DFT results

crystal  symmetry  system  observed  method  remark  result
ScSi2  Fm-3m  -  -  LDA (VWN)  doubtful: it includes the strain energy of another functional's geometry  energy relative to the Cmcm phase 651.3 meV/atom
Rb2IrBr5  P4/mmm  -  -  GGA-PBEsol  -  mean atomic volume 33.5 Å^3/atom
CsKMgPb  P21/m  -  -  SCAN  doubtful: the gap is so narrow that the bands may be crossed or inverted  calculated direct gap Eg,dir 0.321 eV
Cu4InGaAl2S8  Amm2  -  -  WC  doubtful: it includes the strain energy of another functional's geometry  ΔEf -0.69 eV/atom
Ba3SrGe2O6  P-3m1  -  -  r²SCAN+rVV10  -  ΔEf -2.61 eV/atom
Ba6FeCoC8  P-1  -  -  AM05  doubtful: it includes the strain energy of another functional's geometry  ΔEf 0.10 eV/atom
chalcopyrite CuAlSe2  I-42d  (100) plane strained biaxially by +3%  unstrained CuAlSe2 (I-42d): volume 21.54 Å³/atom (diffraction)  r²SCAN  -  mean atomic volume 22.1 Å^3/atom
LiAlSiS4  I-4  -  -  HSE  -  calculated direct gap Eg,dir 4.728 eV
C4H6  C2/m  (001) plane strained biaxially by -1.5%  -  DFT-LDA  -  strain energy per atom 0.430 meV/atom; average of the two in-plane principal stresses (tension taken as positive) -0.629 GPa
NbIr2Co  P4/mmm  -  -  RPA@r²SCAN  doubtful: it includes the strain energy of another functional's geometry  ΔEf -0.46 eV/atom
cubic perovskite CsPbBr3  -  ε_[001] = -1.5%, uniaxial  unstrained CsPbBr3 (Pnma): hole mass 0.24 m_e (single crystal, angle-resolved photoelectron spectroscopy)  r²SCAN  -  directionally averaged hole effective mass (harmonic mean) 0.168 m_0; strain energy per atom 1.616 meV/atom; applied uniaxial stress (σ > 0 for tension) -0.779 GPa
CdHgZn2S4  P1  -  -  PET-OMat-S (machine-learned potential)  -  shear modulus (VRH average) 23.66 GPa; Hill-averaged Young's modulus 62.58 GPa; highest phonon frequency at q = 0 for the cell used in the calculation 305.4 cm-1; energy per atom referenced to the I-4 atomic arrangement 12.29 meV/atom; polycrystalline Poisson's ratio ν (Hill average) 0.322; aggregate compressional wave velocity VP 4.197 km/s
AsS2  Pa-3  -  -  r²SCAN+D3(BJ)  -  near-Fermi-level density of states (DOS, window half-width ≈ 0.4 eV) 0.659 states/eV per atom; shear modulus (VRH average) 18.46 GPa; Hill-averaged Young's modulus 51.42 GPa; energy relative to the P21 phase 375.4 meV/atom; polycrystalline Poisson's ratio ν (Hill average) 0.392; aggregate compressional wave velocity VP 5.055 km/s
LiNbRhTl  F-43m  -  -  r²SCAN0  -  calculated band-gap energy 2.11 eV
CSe2  P42/mnm  -  -  r²SCAN+D3(BJ)  -  calculated band-gap energy 2.60 eV
CeGaO3  R-3c  -  -  PBEsol+SOC  -  net magnetization 0.19 Bohr magnetons per atom
CsLiHg4Bi2  P3m1  -  -  optPBE-vdW  doubtful: it includes the strain energy of another functional's geometry  ΔEf -0.15 eV/atom
InB3P3As  Cm  (001) plane strained biaxially by +0.5%  -  r²SCAN  -  strain energy per atom 0.456 meV/atom; average of the two in-plane principal stresses (tension taken as positive) 1.079 GPa
MnFe14Si  Cmmm  -  -  GGA-PBEsol  -  mean atomic volume 10.8 Å^3/atom
TaNiAgAl  F-43m  -  -  HSE12  -  lowest q = 0 optical phonon frequency ν_opt (minus sign if imaginary) 145.1 cm-1
Ag13In3  Amm2  ε_[100] = -1%, uniaxial  -  GGA-PBEsol  -  calculated band-gap energy 0.00 eV
Li2CdSiTe4  I-42m  -  -  HSE  -  calculated direct gap Eg,dir 2.118 eV
ScMnGe  P-62m  -  -  r²SCAN+rVV10  -  calculated band-gap energy 0.00 eV
PtNi2Ge4  R-3m  (0001) plane strained biaxially by +1.2%  -  PET-OMat-S (machine-learned potential)  -  strain energy per atom 3.434 meV/atom; average of the two in-plane principal stresses (tension taken as positive) 2.804 GPa